Calculated properties

We ran DFT (LDA) on orthorhombic ScGaAlN$_3$ in Imm2 (+2% biaxial strain in the (001) plane, other dimensions held) and found that its elastic strain energy is 13.15 meV/atom and its ⟨σ$_∥$⟩ (tension positive) is 11.33 GPa.

We ran PET-OMat-S (machine-learned potential) on orthorhombic Hf$_3$NbO$_8$ in Amm2 (remark: without LO-TO splitting) and found that its highest Γ-point phonon frequency is 663 cm-1.

When trigonal Cu$_2$InAlS$_4$ in P-3m1 is calculated with r²SCAN+D3(BJ), the electron effective mass is 0.34 m₀.

When tetragonal ordered Hf$_{0.75}$Ti$_{0.25}$O$_2$ in P-4m2 (on the lattice of Hf3ZrO8) is calculated with DFT-PBE, the orientationally averaged effective hole mass (harmonic average) is 1.585 m₀.

In experiments on Ag (Fm-3m), the volume is 16.87 Å³/atom (diffraction). When Ag in Fm-3m is calculated with DFT-PBEsol, the volume is 16.6 Å³ per atom.

We ran DFT-PBE on a 2D sheet of TaAsCl (+3.2% uniaxial strain along a shortest lattice vector, other dimensions held) and found that its lowest optical-branch frequency at the BZ center (negative for an imaginary mode) is 81.13 cm-1.

When monoclinic Ba$_2$BiTaO$_6$ is calculated with revTPSS (remark: doubtful: it includes the strain energy of another functional's geometry), the formation energy is -2.58 eV/atom.

We ran HSE06@PBE on monoclinic ZnWO$_4$ and found that its computed lowest direct bandgap is 4.610 eV.